HSE06 with spin-orbit coupling where it matters, at 300 K predicts that Cd2BeO3 (space group #36) has a density of states effective mass for electrons mde with the HSE06 hybrid functional of 0.29 m_0.
RPBE predicts that K2PdAs2(1 1 0) surface (space group #63) (remark: on (110), C next to K, O to As and K) has a dissociation barrier of adsorbed CO2 (RPBE) of 2.06 eV, an Ea(CO2(g) dissociative adsorption, RPBE) of 1.52 eV and a RPBE energy of the CO2 dissociation transition state relative to the gas-phase molecule and clean surface of 1.52 eV.
PBE0 predicts that KSbClF3 (space group #61) has a net magnetic moment μ of 0.00 Bohr magnetons per atom.
r²SCAN+U+rVV10 gives BiGaO3(1 0 0) surface (space group #62) (against: CdTe) a VBM depth below vacuum (semi-local functional) of 5.95 eV and a χ (semilocal DFT) of 2.59 eV.
r2SCAN gives Zr3CoGa3 (space group #12) a crystal density of 7.18 g/cm^3, a decomposition energy (negative if stable) of 38 meV atom⁻¹, a cohesive energy (E_coh) of 4.93 eV per atom and a DOS(EF) of 0.52 per eV per atom.
r2SCAN predicts that the (110) surface of B2 RuAl (space group Pm-3m) has a surface energy of 2.44 J/m2.
r²SCAN+rVV10 gives a neutral Br vacancy in La6SbBr8 (space group R-3) (Br-rich) a defect formation energy of 3.75 eV.
r²SCAN+rVV10 gives Cs3Bi2I6Cl3 (space group P-3m1) an enthalpy of formation of -1.32 eV per atom.
derived from HSE06, and from the study of doping limits (r²SCAN+rVV10, against HSE06's band edges) predicts that ordered Hg0.8Cd0.2S (space group #156) has an energy difference between the n-type and p-type doping limits of 1.34 eV.
a calculation of effective masses (r²SCAN on HSE06's structure, without spin-orbit coupling) predicts that Ca2SnO4 (space group #55) has a VB1–VB2 splitting at the VBM of 0.06 eV.
r²SCANh predicts that a neutral O vacancy (VO) in pyrochlore La2Sn2O7 (in the oxygen-rich limit) has a defect formation energy of 4.88 eV.
r2SCAN gives Pt3Te2 (space group P-3m1) a bulk elastic modulus of 33 GPa.
Experimentally, HfGa (Pbcm) has a volume of 18.35 Å³/atom (diffraction). r2SCAN gives HfGa (space group Fm-3m) a cell volume per atom of 20.0 Å³/atom.
r2SCAN gives SrAcIn(11-23) surface (space group #194) (remark: perhaps lowered by a distortion) a surface energy of 0.71 J/m2.
r2SCAN gives Pt2NiGe (space group #69) a net magnetic moment μ of 0.00 Bohr magnetons per atom.
band alignment in G0W0 (on r²SCAN's bands) gives ordered ZnSe0.8S0.2(01-120) surface (space group #160) an ionization energy (G0W0) of 6.88 eV and a depth of the G0W0 conduction band minimum below the vacuum level at the most stable surface of 4.09 eV.
Measurements on Sn2OF5 (C2/m) find a volume of 14.19 Å³/atom (293 K, diffraction). r²SCAN+rVV10 gives Sn2OF5 (space group #12) a cell volume per atom of 14.0 Å³/atom.
rev-vdW-DF2 predicts that BaCu (space group #166) has a crystal density of 4.84 g/cm^3, a decomposition energy (negative if stable) of -42 meV atom⁻¹ and a DOS(EF) of 0.52 per eV per atom.
r2SCAN predicts that Sc3MgC4 (space group #71) has a net magnetic moment μ of 0.00 Bohr magnetons per atom.
the study of a defect in HSE06 (with r²SCAN's lattice and size correction) gives a Ga vacancy (VGa) in MgGa2SiN4 (space group #121) a donor level below the CBM (HSE06) of 3.40 eV, a defect acceptor ionization energy EA − EV calculated with HSE06 of 1.79 eV and a deepest defect level from the nearest band edge (HSE06) of 2.06 eV.
HSE06+D3 gives PbEr2I2 (space group #166) a crystal density of 8.08 g/cm^3 and a decomposition energy (negative if stable) of 15 meV atom⁻¹.
r2SCAN gives Zr3GeN2 (space group #194) an enthalpy of formation of -1.49 eV per atom.
r2SCAN gives Sr3(BO3)2 (space group #167) (NM calculation) a calculated lowest direct bandgap of 5.21 eV.
r²SCAN+U+rVV10 gives Mo2O3(0001) surface (space group #167) a VBM depth below vacuum of 4.71 eV.
r²SCAN+rVV10 predicts that Zr3CTe (space group #63) has a shear modulus of 74 GPa and a Young's modulus E of 189 GPa.
r2SCAN gives ilmenite-type ZnGeO3 (space group R-3) a bulk elastic modulus of 195 GPa.
r2SCAN predicts that Ti5Ru6Al(1 1 2) surface (space group #71) has a WF of 3.92 eV.
r2SCAN gives Ta2GeC (space group #194) (face: (1 0 0)) an E_surf of the energetically most favourable (100) termination of 1.99 J/m2.
r²SCAN+rVV10 gives interstitial O in Cd4TeSe3 (space group P-43m) a single-atom oxygen binding energy in the host of 0.05 eV, a V(host + one O atom) − V(host) of 9.9 Å^3 and an O-induced change in net cell magnetic moment (one atom added) of 0.00 Bohr magnetons.
r²SCAN+rVV10 gives the (170) surface of InAsSe (space group Cmcm) a surface energy of 0.11 J/m2.
r²SCAN+rVV10 predicts that KAgSn3(1 1 6) surface (space group #107) has a surface energy of 0.61 J/m2.
r²SCAN+rVV10 gives the (10-10) surface of Y3Zr2Sb3 (space group P63/mcm) a surface energy of 1.27 J/m2.